Computed values

With MS-B86bl, we obtain for PdAuAgIn (Pmmm) a calculated band gap of 0.00 eV.
Calculations on MnP-type platinum silicide (+2% [001] uniaxial strain) with PBEsol (remark: without LO-TO splitting) yield a highest-frequency Γ mode without LO–TO splitting of 401 1/cm.
With non-SCC DFTB (tight binding), we obtain for 4H-SiC (P63mc) (+4.5% shear strain between [0001] and [1-100]) an E(ε) − E(0) of 11.07 meV per atom and a shear stress component of 7.440 GPa.
With rVV10, we obtain for GaCl2Br (C2/m) (at 4.5 GPa) an atomic volume of 24.6 Å³ per atom.
Calculations on HfTaTi2N4 (Cmmm) (on the lattice of HfZrTi2N4) with r2SCAN yield a density of states N(E) averaged over approximately EF ± 0.2 eV of 0.442 states/eV per atom.
With HSE06, we obtain for Ni2LaP2 (No. 139) an atomic volume of 15.1 Å³ per atom. In experiments on it, the volume is 15.47 Å³/atom (diffraction).
With PET-MAD-S 1.6 (machine-learned potential), we obtain for Mg3ZnY2Si4 (Fmmm) a bulk elastic modulus of 74 GPa.
Calculations on KCsSb2SSe3 (No. 1) ((001) plane strained biaxially by -0.75%) with LDA yield an atomic volume of 32.4 Å³ per atom.
Calculations on BaAu2SiTe3Se (P1) (+1.6% uniaxial strain along [100]) with r2SCAN (remark: without LO-TO splitting) yield a highest-frequency Γ mode without LO–TO splitting of 382 1/cm.
With MACE-MPA-0 (machine-learned potential), we obtain for MnLa3Sb (No. 99) (remark: without LO-TO splitting) a highest-frequency Γ mode without LO–TO splitting of 88 1/cm.
With HISS, we obtain for Zr2BiSb (R3m) (-0.75% uniaxial strain along [0001]) an atomic volume of 25.2 Å³ per atom.
With PET-OMat-S (machine-learned potential), we obtain for InAl2Y6Ag3 (No. 71) a bulk elastic modulus of 61 GPa.